{"formula": "lithium iron(III) oxide", "sg": "Immm, No. 71", "xc": "r2SCAN+U", "volume [Å³/atom]": 13}
{"formula": "KMgHg6", "sg": "P4/mmm, No. 123", "xc": "r²SCAN", "volume [Å³/atom]": 28}
{"formula": "GeI3", "sg": "R-3, No. 148", "xc": "HSE06", "computed band gap [eV]": 0.2}
{"formula": "Y3Mg3MnGe2", "sg": "P-62m, No. 189", "xc": "PBE", "density [g/cm³]": 4.49, "energy above competing phases [meV/atom]": 32, "cohesive energy [eV/atom]": 3.61, "states at Fermi level [per eV per atom]": 0.48}
{"formula": "NaZnP", "sg": "P4/nmm, No. 129", "xc": "LAK", "net magnetic moment [μB/atom]": 0.0}
{"formula": "TlBiCl4", "sg": "C2/c", "xc": "PBE", "density [g/cm³]": 4.44, "energy above competing phases [meV/atom]": -5, "cohesive energy [eV/atom]": 2.77}
{"formula": "Ra7Ba2Bi2S6", "sg": "Imm2, No. 44", "xc": "r2SCAN+rVV10", "formation energy [eV/atom]": -1.8}
{"formula": "Rb2SbCl6", "sg": "P4/mmm, No. 123", "xc": "HSEsol", "net magnetic moment [μB/atom]": 0.0}
{"formula": "ZnTe", "sg": "P63/mmc", "xc": "PBE", "volume [Å³/atom]": 24, "lab value": "ZnTe (F-43m): volume = 28.08 Å³/atom (diffraction)"}
{"formula": "Na2CuFeO4", "sg": "P2_1/m, No. 11", "xc": "r2SCAN+U", "volume [Å³/atom]": 10}
{"formula": "lithium nickel oxide", "sg": "Pna2_1, No. 33", "xc": "r2SCAN+U", "volume [Å³/atom]": 11}
{"formula": "BaFeAs2", "sg": "Imm2, No. 44", "xc": "r²SCAN", "largest atomic moment [μB]": 2.96, "magnetisation [T]": 0.00, "lead of parallel spins over the best other order [meV per magnetic atom]": -318.4}
{"formula": "elpasolite Cs2NaLaCl6", "sg": "Fm-3m", "xc": "r²SCAN", "density [g/cm³]": 3.20, "energy above competing phases [meV/atom]": 10, "cohesive energy [eV/atom]": 3.88, "lab value": "Cs2NaLaCl6 (elpasolite, Fm-3m): density = 3.26 g/cm³ (single crystal, Ce-doped)"}
{"formula": "KCr3(SO4)2(OH)6", "sg": "R-3m", "xc": "r2SCAN+U", "bulk modulus [GPa]": 58}
{"formula": "Co3Ni2Be5", "sg": "P4/mmm", "case": "no spin", "xc": "r²SCAN", "formation energy [eV/atom]": -0.3}
{"formula": "AgPd2SnSe4", "sg": "R-3m, No. 166", "xc": "r²SCAN", "shear modulus [GPa]": 23, "Young's modulus [GPa]": 63}